Computed values

* Au3Mg4 [I4/mmm]: r²SCAN cell volume per atom 18.5 Å3/atom
* monoclinic Ga<sub>2</sub>AlN<sub>3</sub> [Cm], Cm order with 44% unlike pairs: r²SCAN cell volume per atom 11.1 Å3/atom
* tetragonal CuCd<sub>2</sub>AlTe<sub>4</sub> [I-42m]: PET-MAD-S 1.6 (machine-learned potential) cell volume per atom 31.1 Å3/atom
* triclinic Sn<sub>2</sub>BiSbTe<sub>5</sub> [P1], P1 order with 33% unlike pairs: PBEsol cell volume per atom 33.0 Å3/atom
* CrMn2Co [Fm-3m]: MEAM (force field) cell volume per atom 11.8 Å3/atom
* tetragonal Ba2RuHgN [P4/mmm]: r²SCAN cell volume per atom 25.8 Å3/atom
* rhombohedral GaIn<sub>4</sub>AsSb<sub>4</sub> [R3m], +1% uniaxial strain along [0001]: PBEsol cell volume per atom 32.4 Å3/atom
* Ca3NbFe2S9 [P-3m1]: PET-OMat-S (machine-learned potential) cell volume per atom 20.6 Å3/atom
* orthorhombic Hf<sub>3</sub>Sn [Cmcm]: r²SCAN cell volume per atom 21.4 Å3/atom
* Ru9Ni [P-6m2], -3.6% biaxial strain in the (0001) plane: r²SCAN cell volume per atom 12.6 Å3/atom
* orthorhombic PbSnHgTe<sub>3</sub> [Imm2]: PET-OMat-S (machine-learned potential) cell volume per atom 32.4 Å3/atom
* AgAlSe2 [P3m1]: PBEsol cell volume per atom 20.9 Å3/atom [experiment: AgAlSe2 (I-42d): volume 23.83 Å³/atom (diffraction)]
* tetragonal BaNb<sub>5</sub>O<sub>8</sub> [P4/m], +0.75% biaxial strain in the (001) plane: PET-OMAD-S (machine-learned potential) cell volume per atom 12.9 Å3/atom
* Sr5BiPO2 [Cm]: PBEsol cell volume per atom 27.2 Å3/atom
* beta-Sn [I41/amd]: r²SCAN cell volume per atom 27.6 Å3/atom [experiment: volume 27.06 Å³/atom (298 K, diffraction)]
* hexagonal Pb<sub>3</sub>Si<sub>3</sub>N<sub>8</sub> [P-6]: PBEsol cell volume per atom 13.7 Å3/atom
* TiAg2Al [P4/mmm]: MACE-MPA-0 (machine-learned potential) cell volume per atom 16.8 Å3/atom
* Fe3CoPt4 [C2/m]: EAM (force field) cell volume per atom 12.8 Å3/atom
* monoclinic Cu<sub>4</sub>Zn<sub>2</sub>SnGeSe<sub>8</sub> [C2]: vdW-DF2 cell volume per atom 25.7 Å3/atom
* monoclinic SnBr<sub>4</sub> [C2/c], at 8 GPa: HSE06+D3 cell volume per atom 26.2 Å3/atom [experiment: SnBr4 (P21/c) at ambient pressure: volume 38.96 Å³/atom (diffraction)]
* rhombohedral Li<sub>6</sub>UO<sub>6</sub> [R-3m], +2% uniaxial strain along [1-100]: MACE-MPA-0 (machine-learned potential) cell volume per atom 12.0 Å3/atom [experiment: unstrained Li6UO6 (R-3m): volume 11.35 Å³/atom (diffraction)]
* hexagonal LaRhGa [P-62m]: OFR2 cell volume per atom 20.3 Å3/atom
* tetragonal SnGe<sub>3</sub>Pb<sub>6</sub> [I-4m2], -3% biaxial strain in the (001) plane: r²SCAN cell volume per atom 34.4 Å3/atom
* monoclinic TiPd<sub>2</sub>Ag<sub>4</sub> [C2/m], at 5 GPa: r²SCAN cell volume per atom 15.8 Å3/atom